First-principles data

PBEsol gives Ni5Pd2PtSi8 (Pm, No. 6) a formation enthalpy of -0.6 eV/atom. RPBE predicts that YNbO4 (P4/nbm) has an electron effective mass of 3.53 m_e. PET-OMat-S (machine-learned potential) predicts that W2Ti2Si3Ge (Pmm2) has a B0 of 167 GPa. PBE gives Hf3TiCN3 (P4mm) (+2% biaxial strain in the (110) plane, other dimensions held) a D(E) averaged from about 0.2 eV below to about 0.2 eV above EF of 0.334 states/eV per atom, an energy relative to the unstrained structure of 16.88 meV per atom and a ⟨σ∥⟩ (tension positive) of 11.16 GPa. PBEsol predicts that Al2As3Ga (P3m1, No. 156) (+1.6% uniaxial strain along [1-100], other dimensions held) has a calculated electronic band gap of 0.9 eV. WC gives coloradoite (mercury telluride) a longitudinal sound velocity vl (polycrystalline) of 2.767 km s⁻¹, a transverse elastic wave velocity in the polycrystal of 1.321 km s⁻¹ and a θD^el of 135.8 K. In the lab, it shows a longitudinal speed of sound of 2.76 km/s (298 K) and a Debye temperature of 147.5 K. LDA gives CTe2Ti2 (I4/mmm, No. 139) a frequency of the lowest Γ-point optical mode (negative values denote imaginary frequencies) of 98.76 cm^-1. r2SCAN gives C2Mo3N4Nb3 (P-3m1, No. 164) a ρ of 8.361 g cm⁻³, a mean NN distance of 2.206 angstrom, a cell length a of 2.944 angstrom, a cell length c of 17.11 angstrom and a Nb-site bond length averaged over the 6 nearest neighbours of 2.243 angstrom. PBE predicts that AuGeLu (P6_3mc, No. 186) (+0.75% uniaxial strain along [11-20]) has an energy relative to the unstrained structure of 0.307 meV per atom and a σ (uniaxial, tension positive) of 0.705 GPa. PBE predicts that PbTe2Zn (P3m1, No. 156) (remark: without LO-TO splitting) has a highest-frequency Γ mode without LO–TO splitting of 170 cm^-1. PET-MAD-S 1.6 (machine-learned potential) predicts that Ti2NbN3 (C2/m) has a B0 of 259 GPa. PBE gives Er4In7V4 (I4/mmm, No. 139) a formation enthalpy of -0.1 eV/atom. EAM (force field) gives Ni2PdPt (R-3m, No. 166) an isotropic shear modulus μ (Hill approximation) of 55.96 GPa, a VRH-averaged elastic modulus E of 151.9 GPa, an elastic tensor component C11 of 270.2 GPa, an elastic tensor component C12 of 143.8 GPa, an elastic tensor component C13 of 122.3 GPa and an elastic tensor component C33 of 282.8 GPa. r2SCAN gives Ir2Si (P6_3/mmc, No. 194) (at 5 GPa) a cell length a of 4.144 angstrom, a cell length c of 5.423 angstrom, a ρ of 16.98 g cm⁻³, a mean NN distance of 2.499 angstrom, a smallest first-neighbour distance of silicon of 2.393 angstrom and a maximum first-shell bond length around silicon of 2.393 angstrom. Experiment gives Ir2Si (Pnma) at ambient pressure a density of 17.066 g/cm³ (X-ray). PBE gives MnNi2Pd (Pmmm, No. 47) (on the lattice of MnFeNi2) a calculated electronic band gap of 0.0 eV. PBE predicts that rhombohedral lanthanum gallate (R-3c, No. 167) (+1.5% uniaxial strain along [0001]) (remark: doubtful) has a hole eff. mass (directional harmonic avg.) of 1.618 m_e. RPBE gives RuW (P4/mmm, No. 123) (remark: without LO-TO splitting) a highest-frequency Γ mode without LO–TO splitting of 203 cm^-1. PET-OMat-S (machine-learned potential) gives Ta2NbMo2C5 (I4/mmm) (-1% biaxial strain in the (001) plane) an average volume per atom of 11 Å^3/atom. SevenNet-l3i5 (machine-learned potential) gives ordered SrHf0.5Zr0.5O3 (P4/mmm, No. 123) an average volume per atom of 14 Å^3/atom. HSE06@PBE gives aluminum nitride (AlN) (P6_3/mmc, No. 194) (at 1.5 GPa) a calculated lowest direct bandgap of 3.941 eV. Experimentally, AlN (F-43m) has a smallest direct gap of 5.93 eV (film, spectroscopic ellipsometry). r2SCAN gives GeSi5 (Imm2, No. 44) a calculated lowest direct bandgap of 1.264 eV. r²SCAN+rVV10 predicts that AlAs2Cl2Nb (P2/m, No. 10) has an average volume per atom of 21 Å^3/atom. PBE predicts that C2SiTi (R3m, No. 160) has a calculated electronic band gap of 1.3 eV. GW (G₀W₀@LDA) gives strontium titanate (SrTiO3) (P4mm, No. 99) (+1.6% biaxial strain in the (001) plane, other dimensions held) a calculated electronic band gap of 3.4 eV. When unstrained SrTiO3 (perovskite, Pm-3m) is measured, the band gap is 3.26 eV. GFN1-xTB (tight binding) predicts that W4Se7Te (Cm) (+1.6% uniaxial strain along [010], other dimensions held) has a hole eff. mass (directional harmonic avg.) of 0.950 m_e, an energy relative to the unstrained structure of 2.627 meV per atom and a σ (uniaxial, tension positive) of 2.714 GPa. r²SCAN+D4 predicts that Al8C3N4 (R-3m, No. 166) (at 10 GPa) has a D(E) averaged from about 0.4 eV below to about 0.4 eV above EF of 0.090 states/eV per atom. SevenNet-l3i5 (machine-learned potential) gives Al6Co2Pt (P4/mmm, No. 123) (at 4 GPa) an average volume per atom of 15 Å^3/atom. PBEsol gives Bi3Ca (Pm-3m, No. 221) (remark: doubtful) a D(E) averaged from about 0.2 eV below to about 0.2 eV above EF of 0.450 states/eV per atom and a mean carrier speed at the Fermi energy of 9.776 10⁵ m/s. PBE gives MgF2 (Imma) (started as Imma) a calculated lowest direct bandgap of 6.482 eV. Experiment gives MgF2 (P42/mnm) a band gap of 12.2 eV. PBE gives Co2Dy3In3Pt (P-62m, No. 189) a cell length a of 7.392 angstrom and a cell length c of 3.966 angstrom. LDA gives Co3GeMoSi3 (R3, No. 146) (at 6 GPa) an average volume per atom of 11 Å^3/atom. PBE predicts that CsGeH6KO6 (R3, No. 146) has a formation enthalpy of -1.3 eV/atom.